DFT results

Formula; Space group; System; Method; Remark; Result; observed
Fe3Mn2Ni3; No. 99; -; HSE06; -; calculated E_gap 0.00 eV; -
AgAu3S4Sn2Te2; No. 1; -; PET-OMAD-S+D3(BJ) (machine-learned potential); -; formation energy -0.08 eV per atom; -
In6NP4As; R3; -; r²SCAN; -; "lattice parameter a 7.068 angstrom; lattice parameter c 20.04 angstrom"; -
CrSeI; P21/m; -; rVV10; without LO-TO splitting; top zone-centre optical mode 260 cm^-1; -
FePtCu; Imm2; -; HSE06; -; net spin moment 1.24 μ_B/atom; -
TiNb5Co16Al2; Fmmm; -; SevenNet-0 (machine-learned potential); -; "G_Hill 54.20 GPa; Young's modulus (Voigt–Reuss–Hill average) 149.0 GPa; highest zone-center phonon frequency of the computed cell 311.8 cm^-1; enthalpy of mixing ΔH_mix from the Pmmm end members Ti3Co8Al and Nb3Co8Al 1.670 meV atom⁻¹; VRH Poisson's ratio 0.374; polycrystalline longitudinal sound velocity 5.655 km s⁻¹"; -
GePd5RuSi2; No. 38; -; PET-OMAD-S (machine-learned potential); -; average volume per atom 14.2 Å³ per atom; -
CaGaGeRh2; No. 107; neutral calcium monovacancy, 25-atom supercell, elemental reference states; GGA-PBEsol; -; energy of formation 3.62 eV; -
CN7V8W4Zr4; No. 42; -; r2SCAN+SOC; doubtful: it includes the strain energy of another functional's geometry; formation energy -0.79 eV per atom; -
AlBaIrO6; No. 149; neutral barium self-interstitial, 54-site supercell; r2SCAN+D3(BJ); -; "cell spin magnetic moment 13.91 μB; largest atomic spin magnetic moment 0.996 μB"; -
ordered CdSe0.75Te0.25; No. 6; arsenic substitutional on selenium (site 3 of 3), on 1 of 12 sublattice sites; OFR2; -; "calculated max. energy gap near EF 0.499 eV; calculated energy gap between occupied and unoccupied states 0.000 eV"; -
IO3Rb; No. 31; (100) facet, 12.6 Å thin film; GGA-PBEsol; -; E_vac − E_CBM 3.15 eV; -
Mn3PtS8; R-3m; sheet, 2 layers; HSE06; -; largest atomic spin magnetic moment 3.474 μB; -
ordered La2Ni3PtSi0.5Ge3.5; No. 121; -; GGA-PBEsol; -; average volume per atom 17.0 Å³ per atom; -
Br2TaTe2; No. 12; arsenic substitutional on tellurium (4-fold site), on 1 of 16 sublattice sites; HSE06+D3(BJ); doubtful; "calculated max. energy gap near EF 0.262 eV; calculated energy gap between occupied and unoccupied states 0.000 eV"; -
AsFeTa; No. 62; neutral iron monovacancy, 24-site supercell; GGA-PBEsol; -; N(E) within ~0.4 eV of EF 0.628 states/eV per atom; -
In2LaPdRh; No. 129; (100) facet, 9.1 Å thin film; r²SCAN; -; electron work function 3.78 eV; -
ordered In0.875Ga0.125Se; No. 160; 2D slab, 2-layer stack; rMS-RPBEl; doubtful; E_vac − E_CBM 4.29 eV; -
BaO8TiV2; No. 12; (110) facet, 14.1 Å thin film; GGA-PBEsol; -; E_vac − E_CBM 3.95 eV; -
TiNb3Mo2Al4; P1; -; r²SCAN; -; "N(E) within ~0.4 eV of EF 0.681 states/eV per atom; enthalpy of mixing ΔH_mix from the C2/m end members Ti2MoAl2 and Nb2MoAl2 0.447 meV atom⁻¹"; -
ordered In0.25Al0.625Ga0.125Te0.125Se0.375S0.5; No. 8; -; TM; doubtful: it includes the strain energy of another functional's geometry; enthalpy of mixing ΔH_mix from the Cm end members In2Al5GaTe4S4 and In2Al5GaSe4S4 -0.549 meV atom⁻¹; -
Ag2MgSe4Sn; No. 121; cadmium substitutional on silver, on 1 of 10 sublattice sites; r²SCAN; -; ΔE_sub -0.34 eV; -
SeTeU; No. 62; (110) facet, 3.7 Å thin film; PET-OMat-S (machine-learned potential); -; γ_surf 0.37 J/m^2; -
scheelite-type YVO4; I41/a; -; PBEsol+SOC; -; "calculated max. energy gap near EF 2.732 eV; calculated energy gap between occupied and unoccupied states 2.732 eV"; YVO4 (I41/amd): optical gap 3.78 eV (at an unstated temperature, by optical absorption, on a single crystal)
Ca2Ga4SnZn3; No. 115; neutral zinc monovacancy (8-fold site), 30-atom supercell, elemental reference states; PET-OMat-S (machine-learned potential); -; energy of formation 0.49 eV; -
BaGa; No. 139; tin substitutional on gallium, with 25% tin; PBEsol+D3(BJ); doubtful: the cells may differ in a second way, such as a distortion that only some of them made, so their differences needn't come from the stated change; N(E) within ~0.4 eV of EF 0.661 states/eV per atom; -
Mo2Se8VW; No. 25; neutral hydrogen in an interstitial position, 24-atom supercell, elemental reference states; rVV10; -; energy of formation -0.10 eV; -
sinoite (N2OSi2); -; iridium substitutional on silicon, on 1 of 24 sublattice sites; HLE17; -; "cell spin magnetic moment 1 μB; largest atomic spin magnetic moment 0.580 μB"; -
Fe6Ge6U; No. 191; silicon substitutional on germanium (site 3 of 3), with 5.56% silicon; GGA-PBEsol; -; "N(E) within ~0.4 eV of EF 1.273 states/eV per atom; spin polarization P close to the Fermi level -10.15 %; cell spin magnetic moment 27.57 μB; largest atomic spin magnetic moment 1.410 μB"; -
Zr2AuGe2; P4/mbm; (100) surface, 10.2 Å film; HISS; -; electron work function 3.64 eV; -
Al2Cu3Ni; No. 156; zinc substitutional on aluminum (site 1 of 4), with 25% zinc; GGA-PBEsol; -; "spin polarization P close to the Fermi level -5.52 %; largest atomic spin magnetic moment 0.168 μB"; -
Nb3Te2; No. 139; 2D slab, 1L; r2SCAN+D3(BJ); -; N(E) within ~0.2 eV of EF 0.452 states/eV per atom; -